Task: estimate the DFT (PBEsol) result for Sn$_3$P$_4$ (space group No. 215).
Answer: hole mass (harmonic mean over directions) 0.371 m_e, shear modulus (Hill average) 29.46 GPa, Young's modulus (Hill average) 72.06 GPa, elastic constant C11 69.86 GPa and elastic constant C12 30.10 GPa

Task: estimate the DFT-LDA result for HgHfCl$_6$ (space group No. 148).
Answer: mean electronic relative permittivity 4.695, long-wavelength refractive index (mean over directions) 2.167 and birefringence (extraordinary less ordinary index) 0.086

Task: estimate the DFT (r2SCAN) result for NiAlPSe (space group No. 160).
Answer: volume 19.5 Å³/atom

Q: What does MACE-MPA-0 (machine-learned potential) give for Al$_7$N$_2$P$_4$As (space group No. 160)?
A: The energy of formation is -0.59 eV/atom.

Measurements on GaTe (C2/m) find a volume of 29.94 Å³/atom (diffraction).
Q: What does HISS give for NaCl-type GaTe?
A: The volume is 24.7 Å³/atom.

Q: What does PET-OMAD-S (machine-learned potential) give for SrMg$_5$P$_4$ (space group No. 164)?
A: The shear modulus (Hill average) is 31.79 GPa, the Young's modulus (Hill average) is 80.55 GPa, the elastic constant C11 is 105.2 GPa, the elastic constant C12 is 48.88 GPa, the elastic constant C13 is 29.74 GPa and the elastic constant C33 is 94.75 GPa.

Task: estimate the DFT (PBEsol) result for Co$_3$Ga$_2$Ge (space group No. 65) (sheared by +3.6% between the [100] and [001] axes).
Answer: density of states within about 0.2 eV of the Fermi level 0.488 states/eV per atom, spin polarisation near the Fermi level 37.79 %, largest spin moment on one atom 0.532 μB, energy relative to the unstrained cell 4.180 meV/atom and shear stress 3.199 GPa

Task: estimate the vdW-DF result for MgLu$_2$IrO$_6$ (space group No. 148).
Answer: density of states within about 0.2 eV of the Fermi level 0.562 states/eV per atom, spin polarisation near the Fermi level -60.71 % and largest spin moment on one atom 0.529 μB